Calculated properties

- trigonal zinc titanium nitride ZnTiN2 (No. 156): DFT (LDA) electron band mass 1.37 m_0
- orthorhombic intermetallic Sc4CuAgGa6 (No. 42): DFT-r2SCAN atomic volume 17.5 Å³/atom
- monoclinic GeO2 (No. 12): DFT-HSE06 calculated band gap 4.27 eV [experimental value: GeO2 (rutile, P42/mnm): band gap = 4.68 eV]
- tetragonal calcium lanthanum platinum oxide CaLa2PtO (No. 123): DFT-PBEsol C33 150.9 GPa, C44 20.63 GPa, intraband plasma frequency ωp (isotropic average) 4.486 eV, bare in-plane plasma frequency ωp,ab 4.308 eV, Drude plasma energy ħω_p along the c axis 4.822 eV, ρ0λ averaged over transport directions 12.13 10⁻¹⁶ Ω m²
- rhombohedral indium gallium sulfide InGa2S2 (No. 160): DFT-PBEsol ρ_calc 5.274 g/cm³, mean distance to the closest neighbouring atom 2.617 Å, a 3.744 Å, lattice constant c 24.78 Å, average of the 6 shortest interatomic distances from the S site 2.671 Å
- rhombohedral dysprosium yttrium silicide DyY2Si6 (No. 166): DFT-HSE06 calculated band gap 0.00 eV
- Mg2PtCu (P4/mmm): TM atomic volume 15.1 Å³/atom
- monoclinic ZnCdAl2As2O2 (No. 4): DFT (LDA) atomic volume 17.0 Å³/atom
- trigonal In3Al3NP5 (No. 156), +1.5% uniaxial strain along [1-100]: DFT-PBEsol lowest Γ-point phonon frequency excluding acoustic modes (imaginary reported as negative) 36.75 1/cm
- triclinic BaCaGe4O10 (No. 1): DFT-HSE06 calculated direct band gap 4.280 eV
- orthorhombic SrPdSiGe2 (No. 42): HSE12+SOC calculated band gap 0.00 eV
- SiC (Pnnm), at 9 GPa: DFT-PBEsol (remark: without LO-TO splitting) maximum zone-center phonon frequency (no LO-TO splitting) 997 1/cm [experimental value: SiC (3C (zinc blende), F-43m) at ambient pressure: highest zone-centre phonon = 797.5 cm⁻¹ (292 K, FTIR reflectance)]
- Nb4Pt (Fmmm): PET-OMAD-S (machine-learned potential) ΔHf -0.21 eV per atom
- cubic chromium copper telluride CrCu3Te4 (No. 215): MS-B86bl atomic volume 25.9 Å³/atom
- orthorhombic intermetallic Ag2In (No. 63): DFT-r2SCAN atomic volume 18.9 Å³/atom
- hexagonal yttrium nitride YN (No. 194): DFT (LDA) ΔHf -2.02 eV per atom [experimental value: YN (fcc, Fm-3m): formation enthalpy = -71.5 kcal/mol (298 K)]
- monoclinic Ag2Al2SSe3 (No. 5), +2.4% uniaxial strain along [100]: DFT-HSE06 calculated band gap 2.46 eV
- LiAgCl2 (I-42d): DFT-r2SCAN calculated direct band gap 3.055 eV
- orthorhombic strontium oxide SrO2 (No. 63): DFT-PBEsol lowest Γ-point phonon frequency excluding acoustic modes (imaginary reported as negative) 105.2 1/cm, ε∞ (isotropic average) 2.861, n∞ (orientational average) 1.691
- Cs2NiF5 (P4/mmm), -3.6% uniaxial strain along [001]: rMS-RPBEl calculated band gap 1.12 eV
- rhombohedral tantalum niobium selenide Ta3NbSe8 (No. 166): HSE06+D3(BJ) calculated band gap 0.00 eV
- orthorhombic AgNCO (No. 63): r2SCAN+D3(BJ) (remark: without LO-TO splitting) maximum zone-center phonon frequency (no LO-TO splitting) 2219 1/cm
- orthorhombic intermetallic Hf6Nb2VIn3 (No. 65): AM05 (remark: doubtful: it includes the strain energy of another functional's geometry) ΔHf -0.13 eV per atom
- monoclinic Y2B2O4SeS (No. 8): DFT-r2SCAN static relative permittivity 9.5
- monoclinic Sr6STeSe4 (No. 12), on the lattice of Ba6STeSe4: DFT-r2SCAN (remark: without LO-TO splitting) maximum zone-center phonon frequency (no LO-TO splitting) 157 1/cm
- orthorhombic B3As2Sb (No. 44), +1.2% biaxial strain in the (010) plane: DFT-PBEsol lowest Γ-point phonon frequency excluding acoustic modes (imaginary reported as negative) 138.7 1/cm
- rhombohedral InSbO3 (No. 160): DFT-HSE06 calculated direct band gap 4.936 eV
- NiAlGe (F-43m), +0.8% uniaxial strain along [110]: DFT-PBEsol lowest Γ-point phonon frequency excluding acoustic modes (imaginary reported as negative) 209.1 1/cm
- rhombohedral In3Al2AsSb4 (No. 160), at 2 GPa: DFT-PBEsol (remark: without LO-TO splitting) maximum zone-center phonon frequency (no LO-TO splitting) 357 1/cm
- zinc blende BeS, +1% uniaxial strain along [110]: DFT-HSE06 calculated band gap 4.09 eV [experimental value: unstrained BeS (F-43m): band gap = 5.5 eV]
- damiaoite (PtIn2), +2.25% uniaxial strain along [110]: DFT-PBEsol (remark: without LO-TO splitting) maximum zone-center phonon frequency (no LO-TO splitting) 142 1/cm
- Al7P2AsSb4 (R3m): DFT-r2SCAN (remark: doubtful) lattice thermal conductivity κL along c at 300 K 22.21 W/m-K